First-principles data

We ran GGA-PBE on hexagonal Li₅Zn₂Si (P6̄m2, No. 187) and found that its calculated E_g is 0.00 eV.

We ran r2SCAN meta-GGA on K2AgF6 (I4/mmm) and found that its reaction energy for F₂ evolution is 1.14 eV per molecule and its relative mass loss Δm/m_0 for the first F₂ release step is 6.3 %.

When Y2MgGe2 (P4/mbm) is calculated with GGA-PBE, the mean atomic volume is 22.6 A^3/atom.

When tetragonal TlAgSe (P4/nmm, No. 129) is calculated with r2SCAN meta-GGA, the mean atomic volume is 25.9 A^3/atom. Experimentally, TlAgSe (Pnma) has a volume of 25.11 Å³/atom (diffraction).

We ran r2SCAN+rVV10 on tetragonal LiIrPtZn (I4/mmm, No. 139) (remark: the magnetic order is undecided) and found that its maximum on-site magnetic moment is 0.31 μB, its saturation magnetisation μ_0M_s is 0.07 T, its absolute spin polarisation at the Fermi level is 16 % and its energy of the lowest non-ferromagnetic order relative to the ferromagnetic state is 0.9 meV per magnetic atom.

We ran HSEsol on rhombohedral CsNbBr₃Cl₃ (R3m, No. 160) and found that its E_f is -1.45 eV/atom.

When tetragonal Pt₂SeI₂ (I4̄m2, No. 119) is calculated with r2SCAN+rVV10, the D_calc is 8.61 g/cc and the E_coh is 3.75 eV/atom.

When rhombohedral La₂Pt₉B₆ (R3̄m, No. 166) is calculated with GGA-PBE, the total magnetic moment per atom is 0.00 μB per atom.

When trigonal RaBa₃Ta₂O₉ (P3, No. 143) is calculated with GGA-PBEsol, the total magnetic moment per atom is 0.00 μB per atom.

When orthorhombic NbPtB (Cmcm, No. 63) is calculated with r2SCAN meta-GGA, the shear elastic modulus is 134.2 GPa.

We ran r2SCAN+rVV10 on rhombohedral K₂BaMo₂O₈ (R3̄m, No. 166) and found that its bulk modulus B_0 is 44 GPa.

When Sr2(CN2)Br2 (C2/m) is calculated with HSE06 hybrid DFT, the calculated E_g is 5.19 eV.

When full-Heusler Fe₂TiGe (Fm3̄m, No. 225) is calculated with r2SCAN meta-GGA, the total magnetic moment per atom is 0.00 μB per atom.

When Y3Fe2O3(BO3)3 (R3) is calculated with r2SCAN+U, the maximum on-site magnetic moment is 3.79 μB, the saturation magnetisation μ_0M_s is 0.00 T and the energy of the lowest non-ferromagnetic order relative to the ferromagnetic state is -154 meV per magnetic atom.

When RbBF4 (I41/amd) is calculated with HSE06 hybrid DFT, the calculated E_g (direct) is 10.22 eV.

When tetragonal Cu₂GaAlSe₄ (I4̄, No. 82) is calculated with HSE06 hybrid DFT, the calculated E_g is 1.83 eV. As measured, CuAl0.5Ga0.5Se2 (alloy) has a band gap of 2.21 eV (single crystal, 10 K, from A exciton series, wavelength-modulated reflectivity).

We ran r2SCAN+rVV10 on hexagonal RbNbCl₃ (P6̄m2, No. 187) and found that its mean atomic volume is 25.6 A^3/atom.

We ran r2SCANh on Ca8Mg8Ti3Si5O32 (Pm) and found that its mean atomic volume is 12.4 A^3/atom.

We ran r2SCAN+rVV10 on monoclinic CsFeF₃ (C2/m, No. 12) and found that its calculated E_g (direct) is 0.76 eV.

When rhombohedral Tl₃ScF₆ (R3̄c, No. 167) is calculated with r2SCAN meta-GGA, the D_calc is 6.38 g/cc, the ΔE vs. competing phases is 18 meV atom⁻¹ and the E_coh is 4.40 eV/atom.

When orthorhombic Rb₂Pt₃Te₄ (Fmmm, No. 69) is calculated with r2SCAN meta-GGA, the mean atomic volume is 32.6 A^3/atom.

We ran r2SCAN meta-GGA on tetragonal LaRuCuP₂ (P4/nmm, No. 129) (NM calculation) and found that its bulk modulus B_0 is 109 GPa.

When rhombohedral K₆Si₂O₇ (R3̄, No. 148) is calculated with GGA-PBEsol, the D_calc is 2.49 g/cc.

We ran a test of r2SCAN+U's magnetic order (no splitting calculated) on 8H hexagonal perovskite Ba₂CrTaO₆ and found that its mean AM spin splitting at the HSE06 level is 0.000 eV.

We ran r2SCAN meta-GGA on CaCu5-type YCu₅ and found that its total magnetic moment per atom is 0.00 μB per atom.

We ran vdW-DF3-opt2 on orthorhombic BiIrS (Pca2₁, No. 29) and found that its total magnetic moment per atom is 0.00 μB per atom.

We ran r2SCAN+rVV10 on tetragonal K₂MnBr₆ (I4/m, No. 87) and found that its D_calc is 3.90 g/cc, its ΔE vs. competing phases is -32 meV atom⁻¹ and its E_coh is 2.93 eV/atom.

When rhombohedral lithium metavanadate (R3, No. 146) is calculated with r2SCAN+rVV10, the E_f is -2.48 eV/atom.

When LiCr5S8 (P-1) is calculated with r2SCAN meta-GGA, the E_f is -1.11 eV/atom.

We ran HSE06 hybrid DFT on rhombohedral Hg₂PtF₆ (R3̄, No. 148) and found that its total magnetic moment per atom is 0.00 μB per atom.

When cubic CsRbO (F4̄3m, No. 216) is calculated with r2SCAN+rVV10, the D_calc is 4.10 g/cc, the ΔE vs. competing phases is 43 meV atom⁻¹ and the E_coh is 2.60 eV/atom.

We ran r2SCAN meta-GGA on monoclinic SrMn₂O₄ (P2₁/m, No. 11) and found that its mean atomic volume is 13.2 A^3/atom.